{"compound": "GaSb containing 10^19 Zn atoms/cm³, grown at 450 °C and anion richness 1 (0 = anion-poor, 1 = anion-rich)", "method": "VASP (PBEsol)", "remark": "in holes, at the solubility limit", "log10 of the doping limit per cm³": 20.67}
{"compound": "orthorhombic AlAsO4 (aluminum arsenate)", "space_group": "No. 62", "method": "r²SCAN", "volume [Å³ per atom]": 10.6, "expt.": "AlAsO4 (P3121): volume = 13.63 Å³/atom (293 K, diffraction)"}
{"compound": "tetragonal DyZrSb (dysprosium zirconium antimonide)", "space_group": "No. 139", "method": "r2SCAN+rVV10", "density [g/cm³]": 8.32, "energy above competing phases [meV/atom]": -21, "states at Fermi level [per eV per atom]": 0.93}
{"compound": "Al3InAs4 on −0.8%-strained SiGe6Sn (cation first)", "method": "Our DFT code (r2SCAN)", "remark": "positive if it keeps its carrier in the second material", "valence band offset [eV]": 1.19}
{"compound": "CsCl-type MgPd", "space_group": "Pm-3m", "system": "(110) surface", "method": "GGA-PBE", "work function [eV]": 4.08}
{"compound": "polycrystalline Al containing 0.15% Ca (grain size 120 nm, Σ5(310) boundaries)", "method": "PBE segregation energy in McLean's isotherm", "solute left in the grains [at%]": 0.044}
{"compound": "orthorhombic SrMo2N3 (strontium molybdenum nitride)", "space_group": "No. 65", "method": "r2SCAN+rVV10", "calculated band gap [eV]": 0.00}
{"compound": "Pt2B", "space_group": "P63/mmc", "method": "r2SCAN+rVV10", "volume [Å³ per atom]": 12.6}
{"compound": "Pt on 3-plane Si on GaAs(110)", "method": "GGA-PBEsol", "log10 of the density of mid-gap states [per eV and cm²]": 13.25, "work of separation [J/m²]": 2.62}
{"compound": "BAs containing 10^19.2 Be atoms/cm³, grown at 900 °C and anion richness 0.8 (0 = anion-poor, 1 = anion-rich)", "method": "Our DFT code (r2SCAN)", "log10 of the holes per cm³": 19.20, "acceptor level [eV]": 0.0464, "log10 of the solubility per cm³": 19.52, "supersaturation [eV]": -0.154}
{"compound": "HS–Si–Si(O)(O)–Cl dimers at −0.5% strain", "method": "VASP (PBE, initial state)", "Si 2p shift of the left atom [eV]": 0.33}
{"compound": "orthorhombic Th2Al2C3 (thorium aluminum carbide)", "space_group": "No. 58", "method": "r2SCAN+rVV10", "density [g/cm³]": 8.38, "energy above competing phases [meV/atom]": -45, "cohesive energy [eV/atom]": 6.66, "states at Fermi level [per eV per atom]": 0.07}
{"compound": "YbAu4", "space_group": "I4/m", "method": "r2SCAN+rVV10", "largest atomic moment [μB]": 0.29, "size of the spin polarisation at Fermi level [%]": 72}
{"compound": "monoclinic NaMgSbO4", "space_group": "No. 7", "method": "r²SCAN", "volume [Å³ per atom]": 13.2}
{"compound": "cubic Cs2Sn2S3 (cesium tin sulfide)", "space_group": "No. 199", "method": "HSE", "calculated band gap [eV]": 1.63}
{"compound": "K2PdP2", "space_group": "Cmcm", "method": "r2SCAN+rVV10", "density [g/cm³]": 3.19, "energy above competing phases [meV/atom]": -64, "cohesive energy [eV/atom]": 3.30, "expt.": "density = 3.142 g/cm³ (K2PdAs2 type, X-ray)"}
{"compound": "hexagonal KAuGe (potassium gold germanide)", "space_group": "No. 194", "system": "(10-12) facet", "method": "GGA-PBE", "work function [eV]": 3.29}
{"compound": "tetragonal Zr3S4 (zirconium sulfide)", "space_group": "No. 139", "method": "r2SCAN+rVV10", "formation energy [eV per atom]": -1.82}
{"compound": "NaTbCl4", "space_group": "P-1", "method": "PET-OMat corrected by r2SCAN+rVV10, by classical dynamics", "remark": "the mean slope of a curved Arrhenius plot", "activation energy of Na's diffusion with 2% of its sites empty, in dynamics under a potential corrected by DFT [eV]": 0.29}
{"compound": "Ac2C2Te", "space_group": "C2/m", "system": "(10-1) surface", "method": "r2SCAN+rVV10", "surface energy [J/m²]": 0.78}
{"compound": "hexagonal ScAlCO", "space_group": "No. 186", "method": "r2SCAN+rVV10", "formation energy [eV per atom]": -1.96}
{"compound": "ZnTe containing 10^16.9 Cu atoms/cm³, grown at 600 °C and anion richness 0.93 (0 = anion-poor, 1 = anion-rich)", "method": "VASP (PBEsol with hybrid band edges)", "log10 of the holes per cm³": 16.71, "log10 of the compensating charge per cm³": 12.2, "supersaturation [eV]": -0.651}
{"compound": "trigonal Co2AlGe2 (cobalt aluminum germanide)", "space_group": "No. 164", "method": "BEEF-vdW", "volume [Å³ per atom]": 13.9}
{"compound": "orthorhombic Cs2TiO3 (cesium metatitanate)", "space_group": "No. 63", "method": "r2SCAN+rVV10", "net magnetic moment [μB per atom]": 0.00}